First-principles data

According to PBEsol, MgLa3O [Pm-3m] (remark: doubtful) has a density of states within about 0.2 eV of the Fermi energy of 0.683 states/eV per atom. At the r2SCAN level, K3RbBeAs2 [R3m] (remark: without LO-TO splitting) shows a highest phonon wavenumber at q = 0 (without LO–TO splitting) of 786 cm^-1. According to r2SCAN+D3(BJ)-ATM, LiZnPO4 [I-4] (-1% [100] uniaxial strain) has a calculated smallest direct gap of 5.832 eV. At the PBEsol level, In2Ga2P3Sb [Amm2] (remark: without LO-TO splitting) shows a highest phonon wavenumber at q = 0 (without LO–TO splitting) of 328 cm^-1. At the r2SCAN level, Zr2NbCo6Sn3 [Immm] shows a mass per unit volume of 9.024 g/cc, an average nearest-neighbor distance of 2.664 Å, a lattice constant a of 4.403 Å, a b-axis lattice constant of 6.234 Å, a unit-cell edge length c of 13.21 Å and a mean distance d_avg of the 8 nearest atoms from the Nb site of 2.646 Å. According to PET-OMAD-S (machine-learned potential), TlInO2 [R-3m] has a volume per atom of 15.3 Å3/atom. Experimentally, NbAs (I41md) has a volume of 17.39 Å³/atom (diffraction). According to B3LYP, NbAs [I41md] has a volume per atom of 18.0 Å3/atom. At the PBEsol level, LaAu2B2C [I4/mmm] shows a C33 of 283.8 GPa, a C44 of 59.96 GPa, a VRH Poisson's ratio of 0.324, a longitudinal sound velocity vl (polycrystalline) of 4.769 km/s, a polycrystalline shear wave velocity of 2.436 km/s and a θD^el of 335.5 K. According to r2SCAN, Sc2RhZn [Fm-3m] has an E_f of -0.72 eV/atom. At the B3LYP level, Cs2HgGeSe4 [I-4] shows a calculated E_gap of 2.16 eV. According to r2SCAN, In3Ga2As5 [Imm2] (remark: doubtful: the gap is so narrow that the bands may be inverted) has a hole effective mass (harmonic mean over directions) of 0.053 mₑ. According to HSE06, HfTaRh2 [P-1] has a calculated E_gap of 0.00 eV.